Relaxed structures from a DFT study of Li on Ti's site in Pb2ZrTiO6 (R3m)

They can include metastable forms and reference structures, such as a clean host or a free molecule. Learned potentials proposed many of the starting structures, and made any amorphous part.

A periodic cell (LiO36Pb12Ti5Zr6, net moment 1 μB), relaxed in HSE06:
60
Lattice="5.7339 -6.621 -4.7477 -2.867 8.2762 -4.7477 5.7339 6.621 4.7477" pbc="T T T"
O 4.216 2.538 -7.668
Pb 2.838 4.586 -7.226
Li 2.822 1.829 -6.573
O 5.641 -1.549 -5.332
O 7.14 5.672 -5.34
O 2.714 3.481 -5.239
O 1.388 5.937 -5.236
O 4.36 5.89 -5.177
O 2.721 0.744 -5.022
Pb 5.933 3.22 -4.832
Pb 0.21 3.375 -4.792
Pb 2.795 8.191 -4.763
Pb 2.982 -1.782 -4.718
Pb 8.557 8.269 -4.679
Zr 2.991 4.939 -3.897
Zr 8.684 4.967 -3.925
Zr 5.951 -0.126 -3.792
O 5.587 1.714 -2.97
O 8.344 6.669 -2.982
O 7.232 9.229 -2.97
O 4.218 -0.758 -2.937
O 7.103 4.008 -2.945
O 1.276 4.282 -2.854
O 1.545 9.12 -2.903
O 7.346 -0.896 -2.774
O 4.44 4.197 -2.781
O 2.706 6.749 -2.829
O 4.219 8.999 -2.831
Pb 5.949 6.518 -2.622
Pb 3.097 1.468 -2.494
Pb 8.736 1.874 -2.454
Pb 0.308 6.512 -2.542
Ti 2.867 -1.687 -1.499
Ti 0.056 3.321 -1.499
Ti 5.764 3.378 -1.505
Ti 2.975 8.24 -1.472
Ti 8.612 -1.647 -1.437
O 2.942 0.061 -0.618
O 7.2 2.476 -0.644
O 10.052 2.537 -0.59
O 4.354 2.608 -0.55
O 5.862 5.004 -0.577
O 1.328 7.516 -0.563
O 2.79 9.895 -0.585
O 8.711 -0.047 -0.486
O 1.452 2.674 -0.52
O 4.302 7.459 -0.506
O 7.171 7.528 -0.509
O 4.346 12.422 -0.544
Pb 2.987 4.764 -0.06
Zr 2.869 1.62 0.848
Zr 8.516 1.636 0.854
Zr 5.695 6.585 0.991
O 2.959 3.401 1.858
O 8.652 3.424 1.89
O 7.285 5.781 1.867
O 5.809 8.406 1.899
O 4.335 10.643 1.885
O 4.276 5.68 1.953
Pb 5.541 3.223 2.273

A periodic cell (LiO36Pb12Ti5Zr6, charge +2, net moment 1 μB), relaxed in HSE06 with forces of up to 0.16 eV/Å left:
60
Lattice="5.7339 -6.621 -4.7477 -2.867 8.2762 -4.7477 5.7339 6.621 4.7477" pbc="T T T"
O 4.077 2.628 -7.851
Pb 2.898 4.712 -7.268
Li 2.859 1.808 -6.568
O 5.653 -1.639 -5.285
O 2.527 3.592 -5.324
O 7.043 5.75 -5.241
O 4.272 5.875 -5.159
O 4.096 0.895 -5.144
O 1.296 6.163 -5.115
Pb 6.01 3.227 -5.026
Pb 0.215 3.313 -4.913
Pb 8.534 8.217 -4.732
O 2.949 1.065 -4.584
Zr 8.686 4.874 -3.902
Zr 2.834 5.014 -3.923
Zr 5.792 -0.058 -3.761
O 0.771 1.658 -3.161
O 6.898 3.93 -2.999
O 4.185 -1.034 -2.931
O 1.093 4.362 -2.941
O 7.016 8.842 -2.852
O 1.336 8.941 -2.932
O 7.25 -0.815 -2.757
Pb 6.043 6.539 -2.819
O 8.352 6.499 -2.836
O 4.072 9.074 -2.836
O 3.901 3.811 -2.667
O 5.248 1.583 -2.647
Pb 0.273 6.697 -2.606
O 2.7 6.686 -2.641
Pb 8.672 1.622 -2.391
Pb 2.913 1.87 -2.386
Ti 2.904 -1.631 -1.609
Ti 8.531 -1.687 -1.455
Ti 5.75 3.326 -1.483
Ti -0.024 3.485 -1.531
Ti 2.981 8.221 -1.487
O 2.868 0.29 -0.915
O 1.644 2.764 -0.775
O 5.822 5.067 -0.682
O 10.182 2.367 -0.565
O 7.178 2.52 -0.615
O 2.633 9.933 -0.628
O 8.55 -0.021 -0.522
O 4.267 12.422 -0.525
O 1.261 7.572 -0.432
O 4.314 7.575 -0.428
O 4.402 2.683 -0.334
Pb 2.902 4.866 -0.156
Pb 5.619 0.04 -0.126
Pb 8.622 4.75 -0.02
Zr 2.86 1.733 0.843
Zr 8.535 1.552 0.907
Zr 5.685 6.5 0.887
O 7.205 5.53 1.767
O 2.764 3.448 1.919
O 4.267 10.421 1.927
O 8.642 3.303 1.973
O 4.275 5.802 1.986
Pb 5.788 3.337 2.327

A periodic cell (LiO36Pb12Ti5Zr6, charge +3), relaxed in HSE06 with forces of up to 0.11 eV/Å left:
60
Lattice="5.7339 -6.621 -4.7477 -2.867 8.2762 -4.7477 5.7339 6.621 4.7477" pbc="T T T"
O 1.647 2.796 -7.755
O 4.475 2.252 -7.568
Pb 2.841 4.758 -7.165
Li 2.751 1.666 -6.169
O 7.065 5.53 -5.461
O 4.074 -0.064 -5.24
O 1.369 5.726 -5.222
O 4.302 6.107 -5.246
O 3.179 3.445 -5.023
Pb 5.58 3.354 -4.965
Pb 2.942 -1.727 -4.571
Pb 8.536 8.221 -4.623
Zr 8.538 4.833 -3.944
Zr 5.743 -0.024 -3.817
Zr 2.865 5.018 -3.815
O 7.789 6.538 -3.016
O 1.75 -0.647 -2.896
O 7.466 -0.591 -2.881
O 7.206 3.713 -2.896
O -1.29 4.335 -2.877
O 2.468 6.844 -2.895
O 1.7 9.355 -2.852
O 4.401 -1.131 -2.8
O 5.352 1.787 -2.841
O 4.733 4.881 -2.767
O 4.637 8.471 -2.78
O 1.495 3.951 -2.748
Pb 2.906 1.688 -2.535
Pb 8.701 1.689 -2.523
Pb -0.2 6.554 -2.479
Pb 5.779 6.653 -2.265
Ti 0.148 3.333 -1.473
Ti 5.915 3.307 -1.538
Ti 2.619 8.214 -1.549
Ti 2.882 -1.643 -1.401
Ti 8.608 -1.617 -1.448
O 3.152 0.067 -0.579
O 8.931 0.067 -0.602
O 4.095 3.192 -0.612
O 1.161 7.73 -0.571
O 6.56 7.689 -0.619
O 1.239 2.272 -0.511
O 6.955 2.252 -0.531
O 9.843 3.12 -0.491
O 6.549 4.943 -0.528
O 3.912 6.736 -0.519
O 3.152 9.773 -0.544
O 4.283 12.59 -0.491
O 0.74 4.941 -0.429
Pb 5.672 -0.157 -0.148
Pb 5.717 9.981 -0.092
Pb 2.892 4.943 0.138
Zr 2.838 1.615 0.858
Zr 8.569 1.573 0.882
Zr 5.797 6.647 0.966
O 8.371 3.436 1.836
O 2.622 3.478 1.768
O 4.377 5.462 1.797
O 5.528 8.375 1.969
Pb 5.64 3.332 2.21

A periodic cell (LiO36Pb12Ti5Zr6, charge +1), relaxed in HSE06 with forces of up to 0.12 eV/Å left:
60
Lattice="5.7339 -6.621 -4.7477 -2.867 8.2762 -4.7477 5.7339 6.621 4.7477" pbc="T T T"
Pb 2.85 1.648 -9.426
O 3.693 -0.047 -7.819
O 3.835 3.288 -7.753
Pb 2.835 4.977 -6.924
Li 2.836 1.74 -6.136
O 5.434 -1.646 -5.429
O 4.619 0.966 -5.352
O 1.667 6.167 -5.421
O 4.41 5.597 -5.309
O 2.542 3.571 -5.204
O 7.255 6.028 -5.19
Pb 0.155 3.335 -4.95
Pb 5.689 3.189 -4.842
Zr 5.67 -0.053 -3.851
Zr 2.936 5.081 -3.798
O 3.993 -0.629 -2.951
O 7.002 8.634 -3.033
O 6.829 -1.521 -2.911
O 0.323 1.808 -2.915
O 1.056 4.846 -2.939
O 3.126 6.894 -2.905
O 3.597 -3.382 -2.828
O 5.943 1.683 -2.841
O 4.231 3.961 -2.756
O 7.1 4.298 -2.789
O 0.871 8.532 -2.815
O 4.086 9.345 -2.83
Pb 2.893 1.704 -2.506
Pb 8.554 1.671 -2.495
Pb 5.9 6.629 -2.454
Pb -0.038 6.632 -2.243
Ti 8.707 -1.7 -1.46
Ti 2.854 -1.564 -1.52
Ti -0.093 3.256 -1.529
Ti 5.741 3.34 -1.432
Ti 2.957 8.191 -1.448
O 1.561 2.733 -0.723
O 4.519 12.127 -0.728
O 2.631 -0.001 -0.608
O 8.31 -0.042 -0.638
O 10.159 2.261 -0.623
O 2.585 9.874 -0.6
O 4.393 2.309 -0.5
O 7.228 2.632 -0.507
O 1.611 7.136 -0.541
O 7.142 7.099 -0.519
O 4.336 7.584 -0.487
O 5.52 4.845 -0.427
Pb 8.528 5.151 -0.212
Pb 5.761 0.036 -0.129
Pb 2.885 4.944 -0.07
Zr 2.794 1.741 0.824
Zr 2.958 11.454 0.793
Zr 8.617 1.622 0.851
Zr 5.769 6.629 0.914
O 4.268 10.37 1.82
O 3.231 3.331 1.943
O 7.145 5.456 1.865
O 4.004 5.915 1.894
Pb 5.784 3.297 2.179

A periodic cell (LiO36Pb12Ti5Zr6, charge +1), relaxed in DD-RSH-CAM with forces of up to 0.12 eV/Å left:
60
Lattice="5.7339 -6.621 -4.7477 -2.867 8.2762 -4.7477 5.7339 6.621 4.7477" pbc="T T T"
O 4.096 2.649 -7.844
Pb 2.878 4.714 -7.26
Li 2.981 1.834 -6.388
O 5.759 -1.708 -5.265
O 2.525 3.621 -5.334
O 7.019 5.745 -5.293
O 4.258 5.877 -5.202
O 4.159 0.866 -5.064
O 1.268 6.152 -5.115
Pb 5.968 3.188 -4.983
Pb 0.239 3.308 -4.875
Pb 2.891 -1.686 -4.744
Pb 8.51 8.231 -4.654
O 2.916 0.967 -4.43
Zr 8.683 4.841 -3.911
Zr 2.847 5.013 -3.908
Zr 5.741 -0.023 -3.778
O 0.624 1.66 -3.175
O 6.903 3.971 -3.006
O 1.125 4.332 -2.957
O 1.319 8.934 -2.968
O 4.2 -1.043 -2.908
O 8.332 6.493 -2.897
O 7.032 8.887 -2.888
O 7.272 -0.811 -2.812
Pb 6.07 6.522 -2.826
O 4.082 9.073 -2.84
O 5.38 1.605 -2.65
O 3.944 3.79 -2.727
O 2.682 6.708 -2.683
Pb 0.274 6.698 -2.554
Pb 2.919 1.851 -2.44
Pb 8.664 1.624 -2.338
Ti 2.894 -1.645 -1.59
Ti 8.507 -1.665 -1.475
Ti 5.758 3.321 -1.478
Ti -0.012 3.449 -1.545
Ti 2.987 8.229 -1.498
O 2.896 0.278 -0.932
O 1.671 2.704 -0.84
O 5.847 5.069 -0.693
O 10.198 2.353 -0.602
O 7.198 2.526 -0.625
O 2.633 9.907 -0.622
O 8.54 -0.011 -0.542
O 4.283 7.537 -0.461
O 1.262 7.552 -0.481
O 4.242 12.405 -0.544
O 4.427 2.644 -0.371
Pb 5.595 0.036 -0.1
Pb 2.793 4.907 -0.067
Zr 2.864 1.741 0.805
Zr 8.514 1.601 0.916
Zr 5.664 6.492 0.884
O 7.169 5.513 1.79
O 2.739 3.455 1.865
O 4.285 10.478 1.938
O 8.639 3.322 1.973
O 4.252 5.77 1.959
Pb 5.753 3.4 2.358

A periodic cell (LiO36Pb12Ti5Zr6, charge -1), relaxed in DD-RSH-CAM with forces of up to 0.14 eV/Å left:
60
Lattice="5.7339 -6.621 -4.7477 -2.867 8.2762 -4.7477 5.7339 6.621 4.7477" pbc="T T T"
O 4.189 2.583 -7.69
Pb 2.893 4.589 -7.225
Li 2.835 1.807 -6.471
O 7.14 5.688 -5.356
O 5.638 -1.545 -5.337
O 2.683 3.528 -5.24
O 4.351 5.865 -5.219
O 1.364 5.969 -5.216
O 2.775 0.712 -4.973
Pb 2.931 -1.643 -4.756
Pb 5.957 3.217 -4.798
Pb 0.328 3.314 -4.827
Pb 2.808 8.224 -4.746
Pb 8.56 8.271 -4.651
Zr 8.709 4.924 -3.931
Zr 3.025 4.968 -3.878
Zr 5.951 -0.14 -3.805
O 5.57 1.685 -3.001
O 7.12 3.968 -2.954
O 8.371 6.633 -3.001
O 7.188 9.162 -2.952
O 4.204 -0.772 -2.943
O 1.292 4.277 -2.858
O 4.193 9.021 -2.857
O 1.511 9.078 -2.927
O 7.343 -0.911 -2.791
O 4.437 4.135 -2.806
O 2.721 6.748 -2.827
Pb 3.074 1.438 -2.608
Pb 0.343 6.474 -2.55
Pb 6.083 6.668 -2.503
Pb 8.729 1.851 -2.396
Ti 2.873 -1.688 -1.494
Ti 0.044 3.312 -1.503
Ti 5.746 3.377 -1.51
Ti 2.971 8.249 -1.487
Ti 8.614 -1.638 -1.439
O 7.172 2.437 -0.654
O 2.895 0.05 -0.622
O 10.061 2.511 -0.572
O 5.835 4.976 -0.585
O 1.342 7.506 -0.57
O 2.761 9.899 -0.61
O 4.304 12.437 -0.563
O 8.687 -0.042 -0.516
O 4.366 2.611 -0.528
O 1.429 2.695 -0.508
O 4.297 7.489 -0.513
O 7.113 7.54 -0.487
Pb 3.01 4.743 -0.045
Zr 2.871 1.618 0.813
Zr 8.521 1.69 0.867
Zr 5.708 6.623 0.966
O 2.94 3.394 1.843
O 7.267 5.773 1.849
O 8.635 3.405 1.939
O 4.283 5.665 1.917
O 5.789 8.405 1.932
O 4.329 10.646 1.916
Pb 5.574 3.302 2.308

A periodic cell (LiO36Pb12Ti5Zr6, charge -2, net moment 1 μB), relaxed in DD-RSH-CAM with forces of up to 0.10 eV/Å left:
60
Lattice="5.7339 -6.621 -4.7477 -2.867 8.2762 -4.7477 5.7339 6.621 4.7477" pbc="T T T"
Pb 2.912 1.63 -9.324
O 4.302 2.52 -7.712
Pb 3.188 4.677 -7.168
Li 2.811 1.627 -6.179
O 5.786 -1.674 -5.34
O 3.188 3.401 -5.251
O 7.171 5.805 -5.301
O 4.3 5.884 -5.316
O 4.455 0.813 -5.242
O 1.397 5.746 -5.246
Pb 5.263 2.875 -4.741
Pb -0.023 3.478 -4.74
Pb 3.06 8.299 -4.726
Zr 5.681 -0.203 -3.878
Zr 8.476 4.851 -3.925
Zr 2.9 5.054 -3.823
O 5.789 1.682 -2.958
O 7.289 -0.858 -2.884
O 1.441 4.041 -2.922
O 4.412 4.016 -2.871
O 8.751 6.589 -2.949
O 4.316 9.022 -2.937
O 7.156 9.018 -2.947
O 4.171 -0.911 -2.833
O 7.136 4.011 -2.762
O 2.937 6.754 -2.837
O 1.584 9.056 -2.838
Pb 8.305 1.601 -2.499
Pb -0.383 6.605 -2.473
Pb 2.698 1.71 -2.38
Pb 5.866 7.033 -2.403
Ti 2.964 -1.678 -1.479
Ti 8.638 -1.647 -1.463
Ti -0.05 3.282 -1.498
Ti 5.704 3.396 -1.497
Ti 2.808 8.258 -1.46
O 2.855 -0.026 -0.574
O 8.558 -0.004 -0.622
O 7.108 2.383 -0.614
O 1.44 2.513 -0.612
O 4.286 2.466 -0.625
O 10.068 2.525 -0.561
O 4.316 7.458 -0.564
O 2.971 9.91 -0.57
O 4.348 12.368 -0.582
O 5.731 4.841 -0.455
O 7.103 7.25 -0.469
O 1.535 7.48 -0.473
Pb 8.34 5.298 -0.108
Pb 2.846 4.945 0.023
Zr 3.021 1.621 0.846
Zr 8.636 1.796 0.822
Zr 5.642 6.707 0.905
O 4.453 10.76 1.829
O 2.757 3.376 1.861
O 8.493 3.409 1.928
O 4.186 5.662 1.869
O 7.161 5.716 1.878
O 5.749 8.4 1.92
Pb 5.941 3.486 2.313

A periodic cell (LiO36Pb12Ti5Zr6, charge -3), relaxed in DD-RSH-CAM:
60
Lattice="5.7339 -6.621 -4.7477 -2.867 8.2762 -4.7477 5.7339 6.621 4.7477" pbc="T T T"
Pb 2.91 1.619 -9.332
O 4.291 2.5 -7.699
Pb 3.072 4.64 -7.123
Li 2.838 1.665 -6.154
O 5.806 -1.69 -5.325
O 7.16 5.779 -5.306
O 4.3 5.866 -5.316
O 4.442 0.771 -5.242
O 3.054 3.44 -5.239
O 1.369 5.766 -5.239
Pb 5.413 3.004 -4.857
Pb 0.042 3.434 -4.716
Pb 3.022 8.261 -4.718
Zr 5.66 -0.139 -3.855
Zr 8.509 4.841 -3.929
Zr 2.912 4.997 -3.839
O 8.733 6.584 -2.955
O 7.303 -0.85 -2.896
O 5.823 1.657 -2.911
O 1.442 4.024 -2.89
O 4.418 4.021 -2.861
O 2.931 6.754 -2.859
O 4.309 9.015 -2.94
O 7.152 9.012 -2.949
O 1.569 9.054 -2.851
O 4.17 -0.916 -2.828
O 7.157 4.009 -2.763
Pb 8.261 1.576 -2.505
Pb 2.713 1.735 -2.401
Pb -0.383 6.633 -2.44
Pb 5.894 7.013 -2.414
Ti 2.942 -1.671 -1.484
Ti 8.632 -1.666 -1.476
Ti -0.051 3.297 -1.484
Ti 5.7 3.377 -1.517
Ti 2.826 8.223 -1.485
O 2.839 -0.029 -0.573
O 8.558 -0.022 -0.626
O 7.115 2.377 -0.606
O 1.444 2.491 -0.618
O 4.282 2.455 -0.63
O 10.068 2.521 -0.559
O 4.321 7.441 -0.576
O 2.966 9.903 -0.595
O 4.314 12.383 -0.6
O 5.747 4.828 -0.469
O 7.103 7.249 -0.482
O 1.553 7.447 -0.495
Pb 8.361 5.311 -0.12
Pb 2.796 4.944 0.022
Zr 2.992 1.63 0.839
Zr 8.623 1.784 0.804
Zr 5.642 6.678 0.899
O 4.468 10.761 1.837
O 2.763 3.371 1.861
O 8.491 3.389 1.931
O 4.191 5.652 1.869
O 7.177 5.722 1.865
O 5.76 8.389 1.895
Pb 5.931 3.426 2.317

A periodic cell (LiO36Pb12Ti5Zr6, charge -2, net moment 1 μB), relaxed in DD-RSH-CAM:
60
Lattice="5.7339 -6.621 -4.7477 -2.867 8.2762 -4.7477 5.7339 6.621 4.7477" pbc="T T T"
Pb 3.031 1.428 -9.176
O 4.315 2.427 -7.727
Pb 3.127 4.681 -7.149
Li 2.856 1.654 -6.132
O 5.818 -1.683 -5.345
O 3.052 3.448 -5.274
O 7.108 5.794 -5.251
O 4.249 5.901 -5.332
O 4.426 0.739 -5.222
O 1.294 5.783 -5.19
Pb 5.396 2.992 -4.854
Pb 0.068 3.363 -4.708
Pb 3.07 8.233 -4.741
Zr 8.495 4.795 -3.92
Zr 2.901 4.982 -3.851
Zr 5.669 -0.129 -3.836
O 7.229 8.951 -3.104
O 7.322 -0.864 -2.926
O 5.815 1.649 -2.887
O 1.441 4.01 -2.885
O 4.431 4.032 -2.877
O 8.699 6.53 -2.867
O 4.378 8.944 -2.934
O 1.608 9.069 -2.859
O 4.205 -0.959 -2.796
O 2.923 6.735 -2.847
O 7.163 3.979 -2.744
Pb 8.295 1.567 -2.476
Pb 2.709 1.704 -2.398
Pb -0.24 6.529 -2.383
Pb 5.805 6.954 -2.437
Ti 8.628 -1.664 -1.474
Ti 2.97 -1.644 -1.518
Ti -0.051 3.264 -1.477
Ti 5.697 3.372 -1.518
Ti 2.825 8.234 -1.494
O 8.523 -0.009 -0.659
O 2.844 0.02 -0.611
O 7.106 2.378 -0.563
O 1.405 2.468 -0.604
O 4.26 2.487 -0.626
O 10.015 2.565 -0.581
O 4.285 7.413 -0.561
O 3.007 9.925 -0.604
O 4.145 12.651 -0.569
O 5.744 4.847 -0.495
O 7.066 7.293 -0.516
O 1.519 7.459 -0.527
Pb 8.367 5.412 -0.238
Pb 2.796 4.939 0.002
Zr 3.033 1.618 0.831
Zr 8.608 1.811 0.8
Zr 5.641 6.664 0.883
O 7.202 5.736 1.813
O 4.483 10.772 1.797
O 2.727 3.334 1.885
O 4.228 5.605 1.891
O 5.739 8.378 1.894
O 8.45 3.339 2.046
Pb 5.901 3.521 2.293

A periodic cell (LiO36Pb12Ti5Zr6, net moment 1 μB), relaxed in DD-RSH-CAM with forces of up to 0.11 eV/Å left:
60
Lattice="5.7339 -6.621 -4.7477 -2.867 8.2762 -4.7477 5.7339 6.621 4.7477" pbc="T T T"
O 4.195 2.56 -7.691
Pb 2.816 4.59 -7.228
Li 2.803 1.854 -6.589
O 7.141 5.675 -5.351
O 5.684 -1.564 -5.324
O 2.699 3.513 -5.244
O 1.373 5.95 -5.24
O 4.374 5.889 -5.173
O 2.677 0.776 -5.057
Pb 5.958 3.213 -4.809
Pb 0.221 3.384 -4.761
Pb 2.982 -1.773 -4.695
Pb 2.778 8.178 -4.738
Pb 8.531 8.274 -4.671
Zr 3.006 4.941 -3.898
Zr 8.692 4.969 -3.934
Zr 5.979 -0.133 -3.783
O 4.228 -0.741 -2.952
O 5.626 1.708 -2.971
O 8.329 6.663 -3.005
O 7.228 9.256 -2.982
O 7.098 4.038 -2.942
O 1.281 4.284 -2.856
O 1.528 9.102 -2.915
O 7.364 -0.92 -2.772
O 4.448 4.175 -2.793
O 2.712 6.747 -2.826
O 4.206 9.01 -2.827
Pb 5.949 6.471 -2.602
Pb 3.117 1.458 -2.481
Pb 0.337 6.491 -2.518
Pb 8.752 1.888 -2.428
Ti 2.857 -1.69 -1.498
Ti 0.066 3.319 -1.5
Ti 5.768 3.368 -1.504
Ti 2.984 8.233 -1.468
Ti 8.613 -1.64 -1.433
O 2.933 0.056 -0.631
O 7.207 2.495 -0.64
O 10.058 2.55 -0.601
O 4.364 2.589 -0.57
O 5.834 4.989 -0.576
O 1.354 7.504 -0.562
O 2.773 9.888 -0.586
O 4.344 12.421 -0.554
O 8.705 -0.045 -0.487
O 1.46 2.67 -0.537
O 4.293 7.465 -0.495
O 7.137 7.527 -0.512
Pb 3 4.749 -0.05
Zr 2.857 1.613 0.838
Zr 8.496 1.634 0.863
Zr 5.688 6.586 0.999
O 2.986 3.389 1.839
O 8.652 3.434 1.885
O 7.288 5.79 1.855
O 5.797 8.405 1.896
O 4.34 10.653 1.883
O 4.279 5.676 1.955
Pb 5.514 3.213 2.295

A periodic cell (LiO36Pb12Ti5Zr6, charge +2, net moment 1 μB), relaxed in DD-RSH-CAM with forces of up to 0.13 eV/Å left:
60
Lattice="5.7339 -6.621 -4.7477 -2.867 8.2762 -4.7477 5.7339 6.621 4.7477" pbc="T T T"
O 4.069 2.645 -7.852
Pb 2.868 4.709 -7.257
Li 2.867 1.821 -6.577
O 5.665 -1.631 -5.258
O 2.506 3.617 -5.328
O 7.02 5.727 -5.259
O 4.272 5.869 -5.176
O 4.115 0.882 -5.135
O 1.276 6.168 -5.125
Pb 6.013 3.244 -4.995
Pb 0.238 3.295 -4.869
Pb 8.515 8.233 -4.713
O 2.992 1.101 -4.577
Zr 8.716 4.863 -3.909
Zr 2.827 5.024 -3.92
Zr 5.804 -0.043 -3.742
O 0.807 1.623 -3.231
O 6.88 3.985 -2.982
O 1.315 8.944 -2.956
O 4.182 -1.012 -2.93
O 1.102 4.358 -2.93
O 8.35 6.51 -2.903
O 7.036 8.88 -2.876
O 7.271 -0.806 -2.759
Pb 6.079 6.487 -2.837
O 4.074 9.071 -2.806
O 5.3 1.61 -2.679
O 3.886 3.789 -2.709
O 2.688 6.715 -2.674
Pb 0.282 6.715 -2.571
Pb 2.916 1.882 -2.368
Pb 8.7 1.617 -2.341
Ti 2.905 -1.618 -1.616
Ti 8.519 -1.683 -1.46
Ti 5.752 3.301 -1.49
Ti -0.014 3.516 -1.507
Ti 2.985 8.21 -1.458
O 2.854 0.284 -0.933
O 1.618 2.751 -0.788
O 5.786 5.029 -0.667
O 10.175 2.384 -0.595
O 7.164 2.507 -0.616
O 2.631 9.913 -0.603
O 4.249 12.408 -0.553
O 8.564 -0.023 -0.522
O 1.276 7.554 -0.456
O 4.357 2.645 -0.397
O 4.292 7.545 -0.419
Pb 5.599 0.023 -0.065
Pb 2.909 4.869 -0.102
Pb 8.633 4.737 0.005
Zr 2.844 1.745 0.839
Zr 8.507 1.544 0.931
Zr 5.693 6.467 0.881
O 7.198 5.497 1.765
O 8.653 3.313 1.944
O 2.762 3.459 1.893
O 4.287 10.457 1.937
O 4.281 5.785 1.985
Pb 5.782 3.359 2.361

A periodic cell (LiO36Pb12Ti5Zr6, charge +3), relaxed in DD-RSH-CAM with forces of up to 0.14 eV/Å left:
60
Lattice="5.7339 -6.621 -4.7477 -2.867 8.2762 -4.7477 5.7339 6.621 4.7477" pbc="T T T"
O 1.631 2.8 -7.773
O 4.444 2.274 -7.566
Pb 2.817 4.738 -7.137
Li 2.67 1.719 -6.154
O 7.064 5.531 -5.488
O 4.165 -3.488 -5.284
O 4.306 6.126 -5.256
O 4.099 -0.117 -5.231
O 1.378 5.756 -5.224
O 3.161 3.478 -5.037
Pb 5.563 3.341 -4.918
Pb 2.966 -1.752 -4.558
Pb 8.508 8.213 -4.604
Zr 8.5 4.832 -3.971
Zr 5.771 -0.041 -3.79
Zr 2.841 5.031 -3.811
O 7.754 6.535 -3.054
O 1.774 -0.654 -2.899
O 7.495 -0.61 -2.875
O 5.381 1.775 -2.851
O 7.191 3.733 -2.903
O -1.315 4.349 -2.932
O 2.475 6.858 -2.9
O 4.41 -1.097 -2.772
O 1.472 3.984 -2.756
O 4.727 4.893 -2.781
O 4.636 8.466 -2.794
O 1.663 9.334 -2.829
Pb 2.955 1.67 -2.484
Pb 8.727 1.731 -2.487
Pb -0.239 6.546 -2.449
Pb 5.756 6.65 -2.277
Ti 8.59 -1.599 -1.462
Ti 5.946 3.328 -1.507
Ti 2.583 8.203 -1.539
Ti 2.877 -1.637 -1.413
Ti 0.187 3.336 -1.444
O 3.134 0.065 -0.573
O 8.935 0.06 -0.597
O 7.02 2.257 -0.557
O 4.15 3.203 -0.634
O 6.539 7.645 -0.633
O 1.139 7.703 -0.574
O 1.289 2.279 -0.524
O 6.575 4.91 -0.522
O 3.885 6.725 -0.533
O 3.113 9.756 -0.542
O 4.289 12.562 -0.543
O 0.767 4.925 -0.418
Pb 5.643 -0.178 -0.143
Pb 5.676 9.996 -0.03
Pb 2.918 4.939 0.148
Zr 2.823 1.601 0.879
Zr 8.536 1.554 0.886
Zr 5.823 6.648 0.981
O 2.663 3.487 1.737
O 8.422 3.449 1.802
O 4.403 5.466 1.792
O 5.554 8.392 1.952
Pb 5.603 3.335 2.222

A periodic cell (LiO36Pb12Ti5Zr6, charge +1), relaxed in DD-RSH-CAM with forces of up to 0.12 eV/Å left:
60
Lattice="5.7339 -6.621 -4.7477 -2.867 8.2762 -4.7477 5.7339 6.621 4.7477" pbc="T T T"
Pb 2.841 1.621 -9.378
O 3.688 -0.081 -7.838
O 3.811 3.327 -7.767
Pb 2.831 4.999 -6.93
Li 2.811 1.776 -6.051
O 5.458 -1.646 -5.468
O 1.681 6.19 -5.471
O 4.62 0.922 -5.377
O 4.406 5.636 -5.316
O 2.555 3.624 -5.204
O 7.271 6 -5.2
Pb 0.173 3.414 -4.923
Pb 5.711 3.158 -4.792
Zr 5.658 -0.067 -3.872
Zr 2.969 5.104 -3.802
O 3.987 -0.666 -2.992
O 1.062 4.892 -3
O 7.003 8.628 -3.028
O 6.804 -1.526 -2.932
O 5.903 1.671 -2.871
O 0.294 1.795 -2.889
O 3.101 6.925 -2.907
O 0.778 8.517 -2.859
O 3.607 -3.409 -2.825
O 4.263 3.997 -2.764
O 7.11 4.239 -2.81
O 4.111 9.329 -2.822
Pb 2.88 1.72 -2.457
Pb 8.527 1.669 -2.441
Pb 5.915 6.652 -2.402
Pb -0.051 6.62 -2.268
Ti 8.728 -1.721 -1.452
Ti 2.867 -1.54 -1.545
Ti -0.12 3.243 -1.525
Ti 5.724 3.336 -1.423
Ti 2.98 8.166 -1.433
O 2.647 0.022 -0.665
O 1.545 2.738 -0.736
O 4.546 12.134 -0.744
O 8.331 -0.06 -0.64
O 10.139 2.262 -0.622
O 1.602 7.169 -0.564
O 2.624 9.863 -0.61
O 4.36 2.336 -0.527
O 7.209 2.569 -0.532
O 7.142 7.102 -0.485
O 4.352 7.534 -0.5
O 5.557 4.828 -0.426
Pb 8.509 5.193 -0.201
Pb 5.794 0.034 -0.117
Pb 2.894 4.942 -0.029
Zr 2.766 1.753 0.833
Zr 2.958 11.425 0.807
Zr 8.625 1.621 0.865
Zr 5.759 6.64 0.944
O 4.291 10.374 1.829
O 3.202 3.35 1.938
O 7.152 5.456 1.86
O 4.017 5.887 1.903
Pb 5.821 3.286 2.224
